Simulation summary

## CrPtS₄ (space group P2/m, no. 10), uniaxial strain ∥ [001]: +1.5%, transverse dimensions constant
rev-vdW-DF2 results
mean nearest-neighbour (NN) spacing: 2.378 Å
d_min(S–first shell): 2.373 Å
largest S–ligand distance in the first coordination shell: 2.417 Å

## Sr₂HfSnO₆ (space group C2/m, no. 12)
optB88-vdW results
mean atomic volume: 13.8 Å³/atom

## S (space group P3₂21, no. 154), uniaxial [11̄00] strain of -1.5%
PBE+D3(BJ) results
theoretical direct band gap: 2.041 eV

## Ag (space group Fm-3m)
DFT-LDA results
elastic stiffness constant C44: 62.67 GPa
Poisson's ratio (Hill): 0.376
isotropic aggregate V_P: 4.077 km/s
shear sound speed (polycrystalline): 1.818 km/s
Debye temperature (elastic): 242.1 K
experiment: C44 = 46 GPa (fcc, single crystal), Poisson's ratio = 0.37 (fcc), longitudinal speed of sound = 3.65 km/s (polycrystal, 295 K), transverse speed of sound = 1610 m/s (298 K), Debye temperature = 220 K (approximate, rounded value)

## Al4C2Ge (space group R3m)
DFT (PBE) results
lattice constant a: 3.230 Å
unit-cell edge length c: 33.92 Å
mass per unit volume: 3.325 g/cc
mean nearest-neighbour (NN) spacing: 2.139 Å
d_min(C–first shell): 1.892 Å
largest C–ligand distance in the first coordination shell: 2.139 Å

## ordered VSi₀.₅Ge₁.₅ (space group Amm2, no. 38)
RPBE results
DOS within ~0.2 eV of E_F: 0.464 states/eV per atom

## rhombohedral RbGeI3 (space group R3m)
PET-OMat-S (machine-learned potential) results
polycrystalline shear modulus in the Voigt-Reuss-Hill approximation: 4.28 GPa
polycrystalline Young's modulus (Hill): 10.58 GPa
elastic stiffness constant C11: 17.51 GPa
elastic stiffness constant C12: 5.70 GPa
elastic stiffness constant C13: 3.30 GPa
elastic stiffness constant C33: 7.18 GPa

## Cu6AlGe (space group Pmm2)
SevenNet-l3i5 (machine-learned potential) results
polycrystalline shear modulus in the Voigt-Reuss-Hill approximation: 31.52 GPa
polycrystalline Young's modulus (Hill): 87.77 GPa

## In2Ga2NAs3 (space group Pm)
DFT (PBEsol) results
d_min(In–first shell): 2.179 Å
largest In–ligand distance in the first coordination shell: 2.214 Å

## HfTaC₂ (space group R3̄m, no. 166)
DFT (PBE) results
DOS within ~0.2 eV of E_F: 0.284 states/eV per atom
mean Fermi velocity ⟨v_F⟩: 7.326 10⁵ m/s

## alpha′-Ag3In (space group Pm-3m), +1.6% biaxial strain in the (111) plane
r2SCAN+D4 results
remark: doubtful
E(ε) − E(0): 2.275 meV per atom

## CuFe₂O₄ (space group Fd3̄m, no. 227)
PET-OMat-S (machine-learned potential) results
softest optical mode frequency at q = 0 (negative if unstable): 131.8 1/cm

## Cu₂MnSnTe₄ (space group I4̄2m, no. 121)
DFT (PBE) results
formation energy per atom: -0.03 eV per atom

## HgZn₅S₆ (space group P3m1, no. 156)
DFT (PBE) results
formation energy per atom: -0.70 eV per atom

## AlLuO₃ (space group P3m1, no. 156)
DFT (PBEsol) results
softest optical mode frequency at q = 0 (negative if unstable): 128.0 1/cm
average high-frequency dielectric constant: 3.906
static refractive index n(0) averaged over directions: 1.976
birefringence (n_e − n_o): -0.079
experiment: AlLuO3 (Pnma): refractive index = 1.94 (single crystal, at 365 nm, Ce-activated)

## MoTaS₂Se₂ (space group P3m1, no. 156), at the lattice parameters of MoReS₂Se₂
PBE+D3(BJ) results
mean nearest-neighbour (NN) spacing: 2.471 Å
average nearest-neighbor distance at the 6-coordinate Ta site: 2.474 Å